hexagonal N₆Nb₅Ti (#189) by PET-OMat-S (machine-learned potential) -> elastic tensor component C44 150.0 GPa, ν_H 0.276, longitudinal wave speed c_L in a polycrystal 8.264 km s⁻¹, transverse elastic wave velocity in the polycrystal 4.595 km s⁻¹, Debye temperature Θ_D from the average sound velocity 690.8 K
tetragonal Au₄CaPd₂ (#139) by PET-MAD-S 1.6 (machine-learned potential) -> elastic tensor component C44 21.99 GPa, ν_H 0.377, longitudinal wave speed c_L in a polycrystal 3.374 km s⁻¹, transverse elastic wave velocity in the polycrystal 1.500 km s⁻¹, Debye temperature Θ_D from the average sound velocity 189.8 K
α-quartz silicon(IV) oxide (#154) by PBEsol -> elastic tensor component C44 52.52 GPa, longitudinal wave speed c_L in a polycrystal 5.650 km s⁻¹, transverse elastic wave velocity in the polycrystal 3.916 km s⁻¹, Debye temperature Θ_D from the average sound velocity 540.6 K; vs expt.: C44 58.2 GPa (experiment quoted from Kushibiki et al.), longitudinal speed of sound 5736 m/s (quartz), transverse speed of sound 4.09 km/s (295 K, Voigt-Reuss-Hill average of measured elastic constants), Debye temperature 560 K (quartz, single crystal, low-temperature limit)
tetragonal AgMgZn₂ (#139) by PET-MAD-S 1.6 (machine-learned potential) -> elastic tensor component C44 29.99 GPa, ν_H 0.376, longitudinal wave speed c_L in a polycrystal 3.829 km s⁻¹, transverse elastic wave velocity in the polycrystal 1.707 km s⁻¹, Debye temperature Θ_D from the average sound velocity 227.8 K
tetragonal AcBrS (#129) by PET-MAD-S 1.6 (machine-learned potential) -> elastic tensor component C44 9.95 GPa, ν_H 0.356, longitudinal wave speed c_L in a polycrystal 3.545 km s⁻¹, transverse elastic wave velocity in the polycrystal 1.676 km s⁻¹, Debye temperature Θ_D from the average sound velocity 177.9 K
tetragonal ordered GaP₀.₄Sb₀.₆ (#119) by PBEsol -> elastic tensor component C44 44.73 GPa, ν_H 0.253, estimated Vickers hardness (empirical correlation) 5.481 GPa, longitudinal wave speed c_L in a polycrystal 4.611 km s⁻¹, transverse elastic wave velocity in the polycrystal 2.650 km s⁻¹, Debye temperature Θ_D from the average sound velocity 299.9 K
cubic GeLa₂Zn (#225) by HSE06 -> elastic tensor component C44 38.21 GPa, ν_H 0.282, longitudinal wave speed c_L in a polycrystal 3.847 km s⁻¹, transverse elastic wave velocity in the polycrystal 2.121 km s⁻¹, Debye temperature Θ_D from the average sound velocity 236.5 K
BeHg4S4Se (R3m) by MACE-MPA-0 (machine-learned potential) -> elastic tensor component C44 12.68 GPa, ν_H 0.398, longitudinal wave speed c_L in a polycrystal 3.163 km s⁻¹, transverse elastic wave velocity in the polycrystal 1.303 km s⁻¹, Debye temperature Θ_D from the average sound velocity 149.9 K